Computed values

Q: What does DFT-LDA give for Zr₃Ir₂In₃ intermetallic (space group P6̄2m)?
A: The ΔEf is -0.68 eV per atom.

Q: What does HSE06 hybrid DFT give for Ca₃MgCu₂ intermetallic (space group P4/mmm) ((100)-plane biaxial strain: +1%, cell clamped out of plane)?
A: The N(E) within ~0.2 eV of EF is 0.673 states/eV per atom.

Q: What does optB88-vdW give for TiMnGa₂ intermetallic (space group P4/mmm)?
A: The N(E) within ~0.4 eV of EF is 0.665 states/eV per atom, the spin polarization near EF is -4.61 % and the largest atomic spin magnetic moment is 2.351 Bohr magnetons.

Task: estimate the MS-PBEl result for Au₂CuAl intermetallic (space group P4/mmm) (keeping the Pt₂CuAl lattice).
Answer: N(E) within ~0.2 eV of EF 0.277 states/eV per atom and average electron speed at the Fermi level 10.97 10⁵ m/s

Q: What does r2SCAN meta-GGA give for YSc2Rh3Ni6 (space group C2/m)?
A: The V/N is 13.8 Å^3/atom.

Q: What does r2SCAN meta-GGA give for BiNaSSe (space group R3m)?
A: The lowest Γ-point phonon frequency excluding acoustic modes (imaginary reported as negative) is 70.19 cm⁻¹, the lattice thermal conductivity at room temperature, averaged over x, y and z is 1.378 W/(m K), the lattice thermal conductivity κ⊥ (normal to c) at room temperature is 1.667 W/(m K), the c-axis lattice thermal conductivity at room temperature is 0.799 W/(m K) and the direction-averaged lattice contribution to the thermal conductivity at room temperature with every element isotopically pure is 1.380 W/(m K).

Task: estimate the PET-OMAD-S (machine-learned potential) result for Ga2Al3As5 (space group Imm2) (remark: without LO-TO splitting).
Answer: highest Γ-point phonon frequency 354 cm⁻¹

Task: estimate the DFT (PBEsol) result for hcp Fe (space group P6₃/mmc) (+0.75% (112̄0) biaxial strain).
Answer: V/N 9.9 Å^3/atom
As measured, unstrained Fe (Im-3m) has a volume of 11.64 Å³/atom (10 K, diffraction).

Task: estimate the PET-OMat-S (machine-learned potential) result for Sr3SSe2 (space group Immm).
Answer: V/N 30.1 Å^3/atom

Task: estimate the PET-OMat-S (machine-learned potential) result for Ta₂W intermetallic (space group P4/nmm).
Answer: ΔEf -0.04 eV per atom

Task: estimate the r2SCAN meta-GGA result for monoclinic CdH₂O₂ (+2% (001) biaxial strain).
Answer: lattice constant a 6.707 Å, b-axis lattice constant 10.43 Å, unit-cell parameter c 3.410 Å, theoretical density 4.805 g/cm3, nearest-neighbor distance averaged over all atoms 1.231 Å and smallest first-neighbour distance of cadmium 2.264 Å
As measured, CdH2O2 (Cm) has b = 10.223 Å (X-ray diffraction, on the paper's own axes). As measured, unstrained CdH2O2 (γ, Cm) has a density of 4814 kg/m³ (293 K).

Q: What does r2SCAN meta-GGA give for GaAg₃ intermetallic (space group Pm3̄m)?
A: The lowest Γ-point phonon frequency excluding acoustic modes (imaginary reported as negative) is 84.68 cm⁻¹.

Q: What does PET-MAD-S 1.6+D3(BJ) (machine-learned potential) give for titanium tin platinum sulfide (TiSnPtS₆) (space group P3m1) (+1.8% shear deformation between [11̄00] and [112̄0])?
A: The energy difference ΔE with respect to the unstrained lattice is 1.000 meV per atom and the shear stress τ is 0.928 GPa.

Q: What does DFT (PBEsol) give for Hg₃Se₂Te (space group C222)?
A: The isotropic shear modulus μ (Hill approximation) is 13.91 GPa, the Young's modulus (Voigt–Reuss–Hill average) is 38.04 GPa, the ν (Hill average) is 0.367, the polycrystalline longitudinal sound velocity is 2.877 km s⁻¹, the polycrystalline transverse sound velocity is 1.318 km s⁻¹ and the Debye temperature from elastic constants is 141.3 K.

Task: estimate the HSE06 hybrid DFT result for ordered Sc₀.₅In₀.₂₅Al₀.₂₅N (space group P2/m) ([100] axis strained uniaxially by +1.2%).
Answer: theoretical band gap 2.58 eV

Task: estimate the r2SCAN meta-GGA result for Y2NS (space group P63/mmc).
Answer: V/N 17.9 Å^3/atom